First-principles data

Task: estimate the DFT (PBEsol) result for In4PAs3 (space group R3m).
Answer: bulk modulus B_0 58 GPa

Q: What does DFT (PBE) give for Ir2CoNi5Si8 (space group Pm) (at 1.5 GPa)?
A: The volume is 12.7 Å³/atom.

Q: What does LDA+U give for BiFeO3 (space group P4mm) (+1.6% biaxial strain in the (001) plane, other dimensions held)?
A: The orientationally averaged effective hole mass (harmonic average) is 2.337 mₑ and the maximum spin magnetic moment on a single atom is 3.994 μB.
When unstrained BiFeO3 (perovskite, R3c) is measured, the ordered moment is 3.7 μB (for Fe, neutron diffraction).

Q: What does DFT (PBE) give for a sheet of SnGe5O3Se3?
A: The effective mass of electrons is 1.41 mₑ.

Task: estimate the r2SCAN meta-GGA result for a 2D form of WSe2.
Answer: lattice constant a 3.317 Å, mean nearest-neighbour (NN) spacing 2.536 Å and vertical distance between the top and bottom atoms 3.325 Å

Task: estimate the r2SCAN meta-GGA result for Cs2Te3 (space group Cmc2_1) (+2.25% shear deformation between [100] and [010]).
Answer: mean nearest-neighbour (NN) spacing 3.222 Å, minimum first-shell coordination distance d_min of Cs 3.841 Å and maximum first-shell bond length around cesium 4.156 Å

Task: estimate the DFT (PBE) result for AlN (+1.6% uniaxial deformation along [0001], cell otherwise fixed).
Answer: orientationally averaged effective hole mass (harmonic average) 0.738 mₑ, E_strain 2.681 meV/atom and σ (uniaxial, tension positive) 5.619 GPa

Q: What does DFT (PBEsol) give for WMoC2 (space group Pmm2) (+1.12% shear deformation between [100] and [010])?
A: The N(E) within ~0.2 eV of E_F is 0.186 states/eV per atom, the average v_F is 5.061 10⁵ m/s, the E_strain is 1.204 meV/atom and the τ_shear is 3.348 GPa.

Task: estimate the PET-OMat-S (machine-learned potential) result for Ca2MnNiO6 (space group P4/mmm).
Answer: G_H 59.25 GPa, Young's modulus (Voigt–Reuss–Hill average) 152.2 GPa, elastic constant C11 240.2 GPa, elastic constant C12 67.70 GPa, elastic constant C13 65.61 GPa and elastic constant C33 188.6 GPa

Q: What does PBE0 give for Cs2BiSbTe4 (space group C2/m)?
A: The calculated band gap is 1.88 eV.

Q: What does DFT-LDA give for a 2D form of WReS4?
A: The work function Φ is 4.60 eV.

Q: What does DFT (PBE) give for Al2CoNi (space group P4/mmm)?
A: The N(E) within ~0.2 eV of E_F is 0.573 states/eV per atom.

Q: What does DFT-LDA give for Mn2STe (space group P-6m2) (+3.6% shear deformation between [11-20] and [0001])?
A: The net magnetic moment μ is 0.00 μB/atom.

Q: What does CHGNet 0.3.0 (machine-learned potential) give for C1b NiMnSb (uniaxially strained by +1.2% along [001])?
A: The volume is 17.4 Å³/atom.
In experiments on unstrained NiMnSb (F-43m), the volume is 17.29 Å³/atom (diffraction).

Task: estimate the DFT (PBEsol) result for SnOS (space group P2_13).
Answer: G_H 16.39 GPa, Young's modulus (Voigt–Reuss–Hill average) 46.47 GPa, elastic constant C11 115.4 GPa, elastic constant C12 82.47 GPa and elastic constant C44 16.34 GPa

Q: What does DFT (PBE) give for BaRu2Bi2 (space group I4/mmm)?
A: The density is 9.467 g/cm³, the mean nearest-neighbour (NN) spacing is 2.887 Å, the lattice constant a is 4.605 Å, the cell length c is 12.53 Å and the average nearest-neighbor distance at the 4-coordinate Bi site is 2.685 Å.

Q: What does HSE06@PBE give for CsSi (space group I4_1/acd)?
A: The calculated band gap is 1.63 eV.

Q: What does DFT (PBEsol) give for PFeO3 (space group P4mm) (at 5 GPa)?
A: The volume is 10.8 Å³/atom.

Task: estimate the r2SCAN meta-GGA result for CdHgZnTe3 (space group P3m1).
Answer: lowest Γ-point phonon frequency excluding acoustic modes (imaginary reported as negative) 22.59 cm^-1

Task: estimate the rSCAN result for YScN2 (space group P4/mmm).
Answer: lowest Γ-point phonon frequency excluding acoustic modes (imaginary reported as negative) -106.8 cm^-1

Task: estimate the SCAN result for W4S5Se3 (space group Pm) (remark: doubtful).
Answer: effective mass of electrons 0.49 mₑ

Q: What does DFT (PBEsol) give for CrTiCN (space group R3m) (-3% biaxial strain in (0001), no Poisson relaxation) (remark: doubtful)?
A: The maximum spin magnetic moment on a single atom is 0.607 μB.

Task: estimate the DFT (PBEsol) result for cubic ScPb2TaO6 (space group Fm-3m).
Answer: calculated smallest direct gap 2.504 eV

Q: What does DFT-LDA give for TaWCrAsP2 (space group Cm)?
A: The volume is 14.2 Å³/atom.

Q: What does PET-OMat-S (machine-learned potential) give for K4CrPtF12 (space group R-3m)?
A: The volume is 16.7 Å³/atom.

Task: estimate the PBE+U result for TlFeZrF7 (space group Cmcm).
Answer: maximum spin magnetic moment on a single atom 3.800 μB

Q: What does DFT (PBE) give for YMn2Al2 (space group Imma)?
A: The volume is 16.6 Å³/atom.

Task: estimate the SevenNet-0 (machine-learned potential) result for Cu2AlGaO4 (space group P-3m1).
Answer: bulk modulus B_0 164 GPa

Task: estimate the WC result for LiMgAuSn (space group F-43m).
Answer: E_form -0.45 eV/atom

Task: estimate the revTPSS result for GeSe (space group P6_3/mmc) (remark: doubtful: it includes the strain energy of another functional's geometry).
Answer: energy difference ΔE vs. the rock salt (B1) structure 65.84 meV/atom

Task: estimate the PW91 result for GeSi2 (space group P3m1) (uniaxially strained by +2% along [0001]).
Answer: orientationally averaged effective hole mass (harmonic average) 0.156 mₑ, E_strain 4.236 meV/atom and σ (uniaxial, tension positive) 3.163 GPa

Q: What does DFT (PBE) give for Zn3P2O8 (space group C2/c)?
A: The orientationally averaged effective hole mass (harmonic average) is 3.435 mₑ.